Calculated properties

## β-gallium nitride, at 3 gigapascals
HSE06@PBE results
calculated bandgap energy: 2.88 eV
observed: GaN (F-43m) at ambient pressure: band gap = 3.28 eV